First-principles data

PBEsol predicts that CdTe5 in Pmna has an energy of formation of 0.08 eV per atom.
PBEsol predicts that In3Ga2As5 in R3m has a theoretical band gap of 0.00 eV.
PBE gives a 2D form of MoS2 (strained +4% along both in-plane axes) a lowest optical phonon at the zone centre (negative if imaginary) of 261.7 cm⁻¹.
PET-OMat-S (machine-learned potential) predicts that HgCd3S2Te2 in #156 has a bulk modulus of 41 GPa.
LAK predicts that Cs2TeBr3I3 in R3m (remark: doubtful: it includes the strain energy of another functional's geometry) has an energy of formation of -1.24 eV per atom.
PET-OMat-S (machine-learned potential) predicts that Pd3Ni3GeSi2 in #6 (uniaxially strained by +1.5% along [100]) has an energy relative to the unstrained cell of 0.706 meV/atom and a uniaxial stress, positive in tension of 1.130 GPa.
PBE predicts that BaAlSiH in #156 (remark: without LO-TO splitting) has a top optical phonon of 1242 cm⁻¹.
PET-OMAD-S (machine-learned potential) gives TaMo7 in C2/m (at 8 GPa) a volume of 15.1 Å³ per atom.
PBEsol gives half-Heusler ErNiBi in F-43m a density of 11.08 g/cm³, a mean distance to the nearest neighbour of 2.766 Å, a lattice constant a of 6.388 Å and a mean distance from the Er site to its 4 nearest neighbours of 2.766 Å. As measured, ErNiBi (F-43m) has a = 6.386 Å (polycrystal, powder X-ray diffraction).
r2SCAN gives Cs2PbSnBr6 in #225 (uniaxially strained by +0.8% along [001]) a hole mass (harmonic mean over directions) of 0.122 m_e, an energy relative to the unstrained cell of 0.314 meV/atom and a uniaxial stress, positive in tension of 0.366 GPa.
PET-OMat-S+D3(BJ) (machine-learned potential) predicts that alpha-Ga4GeO8 ([010], [001] shear strain component = +6.75%) has an energy relative to the unstrained cell of 13.14 meV/atom and a shear stress of 5.506 GPa.
PBE predicts that Cd2ZnS2Se in #44 ((010) in-plane biaxial strain of -0.8%) has a volume of 25.0 Å³ per atom.
PBEsol predicts that HfZrTi2O8 in #3 (uniaxially strained by +1% along [010]) has a mean electron mass of 2.03 electron masses.
LDA gives Ge2ZrTiO6 in R3m (remark: doubtful: it includes the strain energy of another functional's geometry) an energy of formation of -2.64 eV per atom.
PBE gives SrBaHf2O6 in #123 (remark: doubtful) an energy of formation of -3.39 eV per atom.
HSE06 predicts that ScGaN2 in #156 (at the lattice parameters of ScAlN2) has a theoretical band gap of 3.65 eV.